Simulation summary

AgCd (Pm-3m) / PET-OMat-S (machine-learned potential) / volume per atom 20 Å3/atom; vs measured: volume = 18.46 Å³/atom (diffraction)
USbAsO6, sheet, +2% biaxial strain in its plane / DFT (PBEsol) (remark: doubtful) / ionization energy 6.3 eV
Cr-Sn compound Cr8Sn (I4/mmm, tetragonal) / DFT (PBEsol) / volume per atom 12 Å3/atom
Cu-In-Ni-Sn compound CuInNiSn2 (P3m1, trigonal) / DFT (PBEsol) / formation enthalpy 0.0 eV per atom
Mg2TaO3 (P-3m1) / r2SCAN-L / density of states within about 0.2 eV of the Fermi energy 0.147 states/eV per atom
platinum tin selenide (PtSnSe3) (P1, triclinic), ordered P1 structure / hybrid DFT (HSE06) / theoretical bandgap energy 0.3 eV
Co2OS (Pmmn, orthorhombic), lattice fixed to that of Mg2OS / PBEsol+DMFT (remark: doubtful: a control may not isolate what it is meant to, or may not be quite as described) / largest paramagnetic-state d-shell local moment at long times 2.106 μ_B / largest instantaneous d-shell magnetic moment 2.325 μ_B
Ni3Au (P63/mmc), on the lattice of Ni3In / hybrid DFT (HSE06) / theoretical bandgap energy 0.0 eV
Ru-Pt-Ag-Al compound RuPtAg2Al4 (P4mm, tetragonal) / hybrid DFT (HSE06) / density of states within about 0.2 eV of the Fermi energy 0.167 states/eV per atom
Ti3Co3Ge2Si (P-62m), -2% uniaxial strain along [11-20] / PET-OMat-S (machine-learned potential) / volume per atom 13 Å3/atom
PtAu3Pd3Al (C2/c) / PET-OMat-S (machine-learned potential) / bulk modulus 160 GPa
As2CCo6 (P-31m, trigonal), under 10 GPa pressure / DFT (r2SCAN) / density of states within about 0.2 eV of the Fermi energy 0.664 states/eV per atom / degree of spin polarisation around E_F -35.63 % / highest spin moment of any atom 1.108 μ_B
bismuth oxysulphide (Pnnm, orthorhombic) / PBEsol+D3 / theoretical bandgap energy 0.7 eV
lutetium cobalt carbide (LuCoC2) (P4/nmm, tetragonal) / DFT (PBEsol) / volume per atom 10 Å3/atom
magnesium tin mercury sulfide (Mg2SnHg2S5) (R3m, rhombohedral), under 4 GPa pressure / WC / theoretical bandgap energy 0.0 eV
Mo-Au compound Mo3Au2 (I4/mmm, tetragonal) / DFT (PBEsol) / lowest optical phonon frequency at Γ (imaginary shown as negative) 110.9 cm⁻¹